r2SCAN predicts that rhombohedral Y6Mg22Zr (R3m) has a ρ_calc of 2.66 g/cm3, a formation energy with respect to competing phases of 48 meV/atom, a cohesive energy of 2.39 eV atom⁻¹ and a DOS at the Fermi level of 0.62 per eV per atom.

r2SCAN predicts that rhombohedral KIn3Ga2O8 (R-3m) has a ρ_calc of 6.25 g/cm3, a formation energy with respect to competing phases of 44 meV/atom and a cohesive energy of 4.51 eV atom⁻¹.

r²SCAN+rVV10 predicts that monoclinic GaAsO4 (P21/c) has a ρ_calc of 4.90 g/cm3, a formation energy with respect to competing phases of 30 meV/atom and a cohesive energy of 4.59 eV atom⁻¹. In the lab, GaAsO4 (hexagonal, P3121) shows a density of 4.2 g/cm³.

r2SCAN predicts that orthorhombic SrPt5P3 (Cmcm) has a ρ_calc of 12.27 g/cm3, a formation energy with respect to competing phases of 133 meV/atom, a cohesive energy of 5.18 eV atom⁻¹ and a DOS at the Fermi level of 0.40 per eV per atom.

r2SCAN gives CaCo2NiB2 (Cmmm) (no spin) a ρ_calc of 6.18 g/cm3, a cohesive energy of 5.02 eV atom⁻¹ and a DOS at the Fermi level of 0.59 per eV per atom.

r2SCAN gives orthorhombic AgNb3Se6 (Cmc21) a ρ_calc of 6.01 g/cm3, a formation energy with respect to competing phases of 19 meV/atom, a cohesive energy of 4.62 eV atom⁻¹ and a DOS at the Fermi level of 0.42 per eV per atom.

r²SCAN+D4 predicts that trigonal GeSe (P-3m1) has a ρ_calc of 4.86 g/cm3. Measurements on GeSe (orthorhombic, Pnma) find a density of 5.529 g/cm³.

r2SCAN gives orthorhombic AgNb2Se4 (Cmce) a ρ_calc of 6.31 g/cm3, a formation energy with respect to competing phases of 17 meV/atom and a cohesive energy of 4.54 eV atom⁻¹.

r²SCAN+rVV10 predicts that monoclinic Ba6GeO2 (C2/m) has a ρ_calc of 4.52 g/cm3, a formation energy with respect to competing phases of 73 meV/atom, a cohesive energy of 3.99 eV atom⁻¹ and a DOS at the Fermi level of 0.23 per eV per atom.

r2SCAN gives Ru4GaAl4Ge (Amm2) a ρ_calc of 7.99 g/cm3, a formation energy with respect to competing phases of 13 meV/atom, a cohesive energy of 5.25 eV atom⁻¹ and a DOS at the Fermi level of 0.28 per eV per atom.

r2SCAN gives cubic MoRe2Al (Fm-3m) a ρ_calc of 14.01 g/cm3, a formation energy with respect to competing phases of 120 meV/atom, a cohesive energy of 6.20 eV atom⁻¹ and a DOS at the Fermi level of 0.53 per eV per atom.

r²SCAN+rVV10 gives tetragonal Ag2NiFeSe4 (I-4) a ρ_calc of 5.88 g/cm3, a formation energy with respect to competing phases of 94 meV/atom, a cohesive energy of 3.57 eV atom⁻¹ and a DOS at the Fermi level of 0.10 per eV per atom.

r2SCAN gives A15 V3Ge a ρ_calc of 7.05 g/cm3, a formation energy with respect to competing phases of -71 meV/atom, a cohesive energy of 4.86 eV atom⁻¹ and a DOS at the Fermi level of 1.31 per eV per atom.

r²SCAN+U gives monoclinic Cr4Sb2O9 (C2/c) a ρ_calc of 5.59 g/cm3 and a formation energy with respect to competing phases of 21 meV/atom.

r2SCAN predicts that monoclinic CoOs3As8 (C2/m) has a ρ_calc of 10.13 g/cm3, a formation energy with respect to competing phases of 25 meV/atom, a cohesive energy of 4.57 eV atom⁻¹ and a DOS at the Fermi level of 0.01 per eV per atom.

r2SCAN gives cubic Y2Ni7Pt48Zn7 (Fm-3m) a ρ_calc of 18.10 g/cm3, a formation energy with respect to competing phases of 28 meV/atom, a cohesive energy of 5.37 eV atom⁻¹ and a DOS at the Fermi level of 0.88 per eV per atom.

r2SCAN gives orthorhombic Sr4GeO3 (Cmcm) a ρ_calc of 4.84 g/cm3, a formation energy with respect to competing phases of 68 meV/atom, a cohesive energy of 4.79 eV atom⁻¹ and a DOS at the Fermi level of 0.08 per eV per atom.

rev-vdW-DF2 gives trigonal AgPdTe4 (P-3m1) a ρ_calc of 7.88 g/cm3 and a DOS at the Fermi level of 0.687 per eV per atom.

r2SCAN predicts that monoclinic La2O3 (C2/m) has a ρ_calc of 5.45 g/cm3, a formation energy with respect to competing phases of 105 meV/atom and a cohesive energy of 6.85 eV atom⁻¹. Experiment gives La2O3 (P-3m1) a density of 6.51 g/cm³ (theoretical full density) and a cohesive energy of 7.03 eV per atom (with the zero-point motion left in, extrapolated to 0 K, from enthalpies of formation and atomisation).

r²SCAN+rVV10 predicts that tetragonal Be3WN4 (I-42m) has a ρ_calc of 6.24 g/cm3, a formation energy with respect to competing phases of 16 meV/atom and a cohesive energy of 5.91 eV atom⁻¹.

r2SCAN predicts that trigonal Sc6Hf2N7 (P3m1) has a ρ_calc of 6.55 g/cm3, a formation energy with respect to competing phases of 44 meV/atom, a cohesive energy of 6.70 eV atom⁻¹ and a DOS at the Fermi level of 0.21 per eV per atom.

r2SCAN gives orthorhombic CsZnScSe2S (Cmcm) a ρ_calc of 4.45 g/cm3, a formation energy with respect to competing phases of 1 meV/atom and a cohesive energy of 3.96 eV atom⁻¹.

r2SCAN gives rhombohedral Ca7AgGe7(PF6)F42 (R3) a ρ_calc of 3.42 g/cm3, a formation energy with respect to competing phases of 20 meV/atom and a cohesive energy of 4.58 eV atom⁻¹.

r²SCAN+rVV10 predicts that monoclinic Rb2ThO3 (C2/m) has a ρ_calc of 6.27 g/cm3, a formation energy with respect to competing phases of -70 meV/atom and a cohesive energy of 5.55 eV atom⁻¹. Experimentally, Rb2ThO3 (cubic) has a density of 6.069 g/cm³ (theoretical (X-ray) density).

r²SCAN+rVV10 gives 2H-AlP a ρ_calc of 2.36 g/cm3, a formation energy with respect to competing phases of 5 meV/atom and a cohesive energy of 4.38 eV atom⁻¹. As measured, AlP (F-43m) has a cohesive energy of 4.26 eV per atom (bulk 3D crystal). As measured, AlP (zincblende, F-43m) has a density of 2.38 g/cm³.

r²SCAN+rVV10 gives tetragonal Th2Pt2PbSn (P-4m2) a ρ_calc of 12.46 g/cm3, a formation energy with respect to competing phases of -1 meV/atom and a cohesive energy of 6.34 eV atom⁻¹.

r2SCAN predicts that trigonal Rb2Sc6S9 (P-31m) has a ρ_calc of 3.08 g/cm3, a formation energy with respect to competing phases of 12 meV/atom, a cohesive energy of 5.18 eV atom⁻¹ and a DOS at the Fermi level of 0.30 per eV per atom.

r²SCAN+rVV10 predicts that CsCuS (Pnma) has a ρ_calc of 4.71 g/cm3, a formation energy with respect to competing phases of 29 meV/atom and a cohesive energy of 3.52 eV atom⁻¹.

r²SCAN+U gives FeAl7(BAs4O16)(AsO4)5 (C2) a ρ_calc of 3.45 g/cm3 and a formation energy with respect to competing phases of 14 meV/atom.

r²SCAN+rVV10 gives tetragonal GeS (P42/n) a ρ_calc of 3.97 g/cm3, a formation energy with respect to competing phases of 75 meV/atom and a cohesive energy of 3.79 eV atom⁻¹. Experimentally, GeS (Pnma) has a cohesive energy of 715 kJ/mol (heats of formation). Experimentally, GeS (amorphous) has a density of 3.31 g/cm³.

r²SCAN+rVV10 gives trigonal LiGaO2 (P-3m1) a ρ_calc of 4.77 g/cm3 and a cohesive energy of 4.56 eV atom⁻¹. In the lab, LiGaO2 (orthorhombic, class 2mm, Pna21) shows a density of 4.19 g/cm³.

r2SCAN gives tetragonal WCo4GeB2 (I4/mcm) a ρ_calc of 9.78 g/cm3, a formation energy with respect to competing phases of 251 meV/atom, a cohesive energy of 5.38 eV atom⁻¹ and a DOS at the Fermi level of 0.30 per eV per atom.